| compound | symmetry | theory | result | experiment |
|---|---|---|---|---|
| tetragonal Cs$_{2}$PdCl$_{4}$ (caesium tetrachloropalladate(II)) | No. 123 | HSEsol | volume 36.3 Å^3/atom | volume = 36.76 Å³/atom (diffraction) |
| rhombohedral NaAgPdBr$_{6}$ | No. 146 | r2SCAN+rVV10 | net magnetization 0.00 μB per atom | - |
| rhombohedral Mg$_{3}$Ni$_{7}$B$_{2}$ | No. 166 | DFT (r2SCAN) | theoretical energy band gap 0.00 eV | - |
| monoclinic K$_{2}$S$_{2}$O$_{7}$ (potassium pyrosulphate) | No. 5 | DFT-PBE | volume 17.8 Å^3/atom | K2S2O7 (C2/c): volume = 14.95 Å³/atom (diffraction) |